Q: What does PBEsol give for ZnSc2CSn (P4/mmm)?
A: The V/N is 16.7 Å³/atom.

Task: estimate the PBEsol result for YHfNO2 (I212121).
Answer: V/N 12.8 Å³/atom

Measurements on unstrained TiIr (P4/mmm) find a volume of 15.21 Å³/atom (diffraction).
Task: estimate the OFR2 result for TiIr (P4/mmm, no. 123) (uniaxial strain ∥ [001]: -0.8%).
Answer: V/N 14.7 Å³/atom

Task: estimate the r²SCAN result for W2C (P-31m) (+1.6% uniaxial strain along [0001]).
Answer: V/N 12.6 Å³/atom

Q: What does HSE06 give for AgCuZn$_{4}$ (C2/m, no. 12) ((100) in-plane biaxial strain of -4.5%) (remark: doubtful: it relaxed to a cell whose proportions differ from the given one's by over 8%)?
A: The V/N is 14.4 Å³/atom.

Q: What does PBEsol give for Cu4BeZnGe2Se6Te2 (Pm) (+1.6% biaxial strain in the (001) plane)?
A: The V/N is 22.4 Å³/atom.

Task: estimate the LDA result for B2Sb3N4P (I-4m2).
Answer: V/N 13.1 Å³/atom

Task: estimate the r²SCAN result for Hf2Zr2Al3 (P6/mmm) (+2% biaxial strain in the (0001) plane).
Answer: V/N 20.0 Å³/atom

Task: estimate the PET-OMat-S (machine-learned potential) result for LaPtGeN (P4/nmm).
Answer: V/N 17.8 Å³/atom

Q: What does N12 give for TaW$_{7}$ (P4/mmm, no. 123) ((100) in-plane biaxial strain of -1%)?
A: The V/N is 15.8 Å³/atom.

Q: What does PBEsol give for Pb$_{3}$SeTe$_{2}$ (Cmmm, no. 65) (pressure: 6 GPa)?
A: The V/N is 25.8 Å³/atom.

Q: What does LDA give for PbS$_{3}$ (P2$_{1}$/m, no. 11) (pressure: 1.5 GPa)?
A: The V/N is 21.9 Å³/atom.

Q: What does MS-PBEl give for PtSbSe (P3m1)?
A: The V/N is 21.8 Å³/atom.

Q: What does r²SCAN give for Ti$_{6}$PtIn (Pm$\bar{3}$, no. 200) (pressure: 3 GPa)?
A: The V/N is 16.4 Å³/atom.

Task: estimate the HSE06 result for ordered In$_{0.25}$Al$_{0.75}$P$_{0.25}$As$_{0.75}$ (Pmm2, no. 25) (uniaxial strain ∥ [001]: -0.8%).
Answer: V/N 23.4 Å³/atom

Task: estimate the PBEsol result for Cd4STe3 (P3m1).
Answer: V/N 31.8 Å³/atom

Q: What does optB88-vdW give for ordered SnTiS$_{1.5}$Te$_{2.5}$ (P3m1, no. 156)?
A: The V/N is 27.9 Å³/atom.

Task: estimate the PBEsol result for NiSi$_{2}$P$_{3}$ (Cm, no. 8) (ordered Imm2 structure).
Answer: V/N 17.0 Å³/atom

Task: estimate the r²SCAN+D4 result for C8H24In2N2 (P21/c).
Answer: V/N 9.7 Å³/atom

Q: What does HSE06 give for SrZnYTaO6 (F-43m)?
A: The V/N is 12.5 Å³/atom.

Q: What does optPBE-vdW give for MgIn$_{2}$Se$_{4}$ (I$\bar{4}$, no. 82)?
A: The V/N is 29.6 Å³/atom.

Task: estimate the r²SCAN result for NaCrHfTe4 (Cm).
Answer: V/N 31.4 Å³/atom

Q: What does HSE06+D3(BJ) give for Bi$_{2}$SSe$_{2}$ (R3m, no. 160)?
A: The V/N is 26.4 Å³/atom.

Task: estimate the PET-OMat-S (machine-learned potential) result for Mn$_{2}$Ti$_{2}$CSi$_{2}$ (I4/mmm, no. 139).
Answer: V/N 12.7 Å³/atom